DFT results

Crystal & Symmetry & Case & experiment & Functional & Result \\
\hline
Ba2MnCoO6 & P4/mmm & - & - & MACE-MPA-0 (machine-learned potential) & atomic volume 13.1 Å^3/atom \\
SrMg$_{3}$ & P6$_{3}$/mmc, #194 & +0.75% (0001) biaxial strain & - & MACE-MPA-0 (machine-learned potential) & energy difference ΔE with respect to the unstrained lattice 0.345 meV atom⁻¹; mean biaxial stress (tension positive) 0.243 GPa \\
Ba3Cd2Sb4 & C2/m & +1% uniaxial strain along [010] & Ba3Cd2Sb4 (C2/m): a = 17.835, b = 4.867, c = 7.684 Å (120 K, X-ray diffraction, on the paper's own axes) & PBE & a 18.10 Å; unit-cell edge length b 4.982 Å; lattice parameter c 7.785 Å; crystallographic density D$_{x}$ 5.736 g/cm3; mean NN distance 3.143 Å; shortest bond length from Ba to its first coordination sphere 3.480 Å \\
Cu$_{6}$FeGeS$_{8}$ & F$\bar{4}$3m, #216 & -0.8% (001) biaxial strain & - & PBEsol & density of states within about 0.4 eV of the Fermi energy 0.509 states/eV per atom; spin polarization around the Fermi energy 7.04 %; largest single-site spin moment (m$_{max}$) 2.470 Bohr magnetons; energy difference ΔE with respect to the unstrained lattice 0.601 meV atom⁻¹; mean biaxial stress (tension positive) -0.625 GPa \\